Computed values

When MgHg2Se3 in Cm is calculated with DFT (PBEsol), the cell parameter a is 7.426 Å, the lattice parameter b is 12.87 Å, the unit-cell parameter c is 4.320 Å, the crystallographic density D_x is 6.549 g/cm³, the mean nearest-neighbor separation is 2.602 Å and the average bond length from Mg to its 4 closest atoms is 2.575 Å.
We ran hybrid DFT (HSE06) on a neutral gallium-on-aluminum antisite (site 3 of 3) in Ga3Al3As4Sb2 in P3m1 (48-site supercell) and found that its computed widest gap in the density of states around E_F is 0.524 eV and its computed energy of the lowest unoccupied state relative to the highest occupied state is 0.524 eV.
We ran hybrid DFT (HSE06) on a neutral germanium-on-hafnium antisite in Hf2GeSb in P63/mmc (32-atom cell, μ_i = μ_i(pure element)) (remark: doubtful: it includes the strain energy of another functional's geometry) and found that its ΔE_f is 3.42 eV.
When magnesium incorporated on the bismuth sublattice in Ba2BiNbO6 in C2/c (1 in every 4 substituted) is calculated with DFT (PBEsol), the computed widest gap in the density of states around E_F is 2.091 eV and the computed energy of the lowest unoccupied state relative to the highest occupied state is 0.000 eV. Measurements on Ba2BiNbO6 (double perovskite, R-3) find a band gap of 2.8 eV (film, 300 K, UV-vis-NIR absorption).